First-principles data

SnGeSi$_2$O$_8$ in Pmmm, orthorhombic by DFT (PBEsol) (remark: without LO-TO splitting) -> highest phonon wavenumber at q = 0 (without LO–TO splitting) 889 cm⁻¹
GaIn$_5$Sb$_6$ in Pm, monoclinic by PET-OMat-S (machine-learned potential) (remark: without LO-TO splitting) -> highest phonon wavenumber at q = 0 (without LO–TO splitting) 185 cm⁻¹
Al$_2$RhLi in Fm$\bar{3}$m, cubic by r2SCAN meta-GGA -> ΔH$_f$ -0.7 eV/atom
Zn$_2$Sn$_2$Se$_3$Te in P4/mmm, tetragonal by DFT-LDA -> second-order elastic constant C$_{33}$ 130.2 GPa, second-order elastic constant C$_{44}$ 20.80 GPa, Poisson's ratio (Voigt–Reuss–Hill average) 0.293, longitudinal sound velocity v$_l$ (polycrystalline) 4.048 km s⁻¹, polycrystalline shear wave velocity 2.189 km s⁻¹, Debye temperature from elastic constants 255.9 K
Li₂IrReO₆ in R3, +2% biaxial strain parallel to (0001), zero out-of-plane strain by DFT (PBEsol) -> average nearest-neighbor distance 1.939 Å, shortest Li nearest-neighbour distance 1.986 Å, maximum distance from Li to its first-shell neighbors 1.995 Å
Al$_2$ZnO$_4$ spinel in Fd$\bar{3}$m, cubic, (001) biaxial strain, ε$_∥$ = +2.4%, ε$_⊥$ = 0 by r2SCAN meta-GGA (remark: doubtful) -> directional harmonic mean hole mass ⟨1/m$_h$*⟩⁻¹ 0.929 mₑ
Pd$_3$Rb$_2$Se$_4$ in Fddd, orthorhombic, -0.5% uniaxial strain parallel to [010] by PET-OMat-S+D3(BJ) (machine-learned potential) -> volume 26 Å³/atom
LiAsF$_6$ in R$\bar{3}$, rhombohedral by DFT (PBE) (remark: doubtful) -> lattice parameter a 5.167 Å [observed: a = 5.016, c = 13.028 Å (powder XRD)]
ReMoS$_2$Te$_2$ in P$\bar{6}$m2, hexagonal, pressure: 4.5 GPa by DFT-LDA -> density of states within about 0.2 eV of the Fermi energy 0.448 states/eV per atom
ZrTiSe4 in P-4m2 by MACE-MPA-0 (machine-learned potential) -> volume 23 Å³/atom [observed: ZrTiSe4 (P2/m): volume = 23.13 Å³/atom (diffraction)]
ZrO$_2$ in Ccce, orthorhombic, lattice fixed to that of TiO$_2$ by DFT (PBEsol) -> CBM effective mass 1.08 mₑ
MoNbS$_4$ in P$\bar{3}$m1, trigonal by PBE+D3(BJ) -> volume 18 Å³/atom
Cs2S3 in Cmc21 by r2SCAN+rVV10 -> CBM effective mass 0.65 mₑ
GaBP2 in P-4m2 by r2SCAN meta-GGA -> second-order elastic constant C$_{33}$ 239.8 GPa, second-order elastic constant C$_{44}$ 107.3 GPa, Poisson's ratio (Voigt–Reuss–Hill average) 0.196, H$_V$ (empirical estimate) 13.77 GPa, longitudinal sound velocity v$_l$ (polycrystalline) 7.986 km s⁻¹, polycrystalline shear wave velocity 4.912 km s⁻¹
B2PN in P-4m2 by r2SCAN meta-GGA (remark: without LO-TO splitting) -> highest phonon wavenumber at q = 0 (without LO–TO splitting) 921 cm⁻¹
CuPt-type In$_{0.5}$Ga$_{0.5}$As by DFT (PBEsol) -> crystallographic density D$_x$ 5.451 g/cm3, average nearest-neighbor distance 2.500 Å, lattice parameter a 4.156 Å, c 20.43 Å, avg. NN distance at the As site (4 neighbors) 2.550 Å
SnCdCu$_2$O$_4$ in P4mm, tetragonal by rev-vdW-DF2 -> ΔH$_f$ -0.8 eV/atom
layered LiCoO2 in R-3m by HSEsol -> computed band gap E$_g$ 4.1 eV
In$_2$Au in C2/m, monoclinic, lattice fixed to that of CuIn$_2$ by LAK -> density of states within about 0.2 eV of the Fermi energy 0.264 states/eV per atom, average v$_F$ 11.85 10⁵ m/s
RuPtIr₂Si₈ in P2/m, under 2.5 GPa pressure by DFT (PBE) -> volume 15 Å³/atom
AlInAsSb in P3m1, trigonal by PBE+D3(BJ) -> incompressibility 53 GPa
ordered PbS$_{0.75}$Se$_{0.25}$ in R$\bar{3}$m, rhombohedral, (0001) in-plane biaxial strain of -4.5% by DFT (PBE) -> computed band gap E$_g$ 0.0 eV
NbHfSn$_2$O$_6$ in Fm$\bar{3}$m, cubic by DFT (PBEsol) -> volume 13 Å³/atom
Al$_3$Ga$_2$InP$_6$ in Cm, monoclinic, +0.8% uniaxial strain parallel to [001] by GFN1-xTB (tight binding) -> energy difference ΔE with respect to the unstrained lattice 0.293 meV per atom, uniaxial stress (+ tensile, − compressive) 0.531 GPa